Simulation summary

crystal & symmetry & case & measured & functional & calculated bandgap [eV] \\
\hline
Al2GaInAs2Sb2 & No. 6 & - & - & PBE & 0.00 \\
GeSn2N4 & No. 11 & (010) slab, thickness t = 8.3 Å & - & HSE06 & 1.08 \\
Hg5S2Se2Te & No. 44 & (100) slab, thickness t = 8.7 Å & - & PBE & 0.48 \\
Ru2GeSi & P21 & (001) surface, 4.8 Å film & bulk RuSi0.5Ge0.5 (alloy, P213): band gap = 0.2 eV (electrical transport) & HSE03 & 0.00 \\